{"formula": "In3Ru", "sg": "P42/mnm", "case": "-1% biaxial strain in the (110) plane", "xc": "DFT-PBEsol", "lowest optical phonon at the zone centre (negative if imaginary) [cm⁻¹]": 49.14}
{"formula": "CaF2", "sg": "Fm-3m", "case": "+0.75% uniaxial strain along [110]", "xc": "DFT-HSE06", "calculated smallest direct gap [eV]": 9.683, "experimental value": "unstrained CaF2 (Fm-3m): smallest direct gap = 12.1 eV (far-UV reflectance)"}
{"formula": "LuBr2Cl", "sg": "P1", "xc": "optB88-vdW", "energy of formation [eV/atom]": -2.35}
{"formula": "TlCa2IO6", "sg": "R3", "xc": "DFT-r2SCAN", "volume [Å³/atom]": 15.5}
{"formula": "Cu7Ru", "sg": "P4/mmm", "xc": "DFT-PBEsol", "phonon-limited resistivity at 300 K [μΩ cm]": 20.4}
{"formula": "ZnCdSi2Sb2P2", "sg": "C2", "xc": "DFT (LDA)", "volume [Å³/atom]": 23.3}
{"formula": "PdCo2Fe3", "sg": "P2/m", "xc": "DFT-PBEsol", "density of states within about 0.4 eV of the Fermi level [states/eV per atom]": 0.956, "spin polarisation near the Fermi level [%]": -61.07, "highest zone-centre vibration of the computed cell [cm⁻¹]": 303.6, "largest spin moment on one atom [μB]": 2.827}
{"formula": "CsClF6", "sg": "R-3m", "case": "+1% uniaxial strain along [11-20]", "xc": "SCAN+rVV10", "volume [Å³/atom]": 16.6}
{"formula": "HfPtS2Se2", "sg": "P-3m1", "xc": "BEEF-vdW", "lowest optical phonon at the zone centre (negative if imaginary) [cm⁻¹]": 12.25}
{"formula": "Cd5S2SeTe2", "sg": "I-4m2", "xc": "PET-OMat-S+D3(BJ) (machine-learned potential)", "lowest optical phonon at the zone centre (negative if imaginary) [cm⁻¹]": 27.08, "mean lattice thermal conductivity at 300 K [W/(m K)]": 2.485, "lattice thermal conductivity across the c axis at 300 K [W/(m K)]": 2.919, "mean lattice thermal conductivity at 300 K with a single isotope of each element [W/(m K)]": 2.514}
{"formula": "ZnCu2Ti3", "sg": "P4/mmm", "xc": "DFT-PBEsol", "volume [Å³/atom]": 14.3}
{"formula": "brownmillerite-type Co2Ca2O5", "sg": "Ima2", "xc": "HSEsol", "remark": "not the ground state", "largest spin moment on one atom [μB]": 2.953}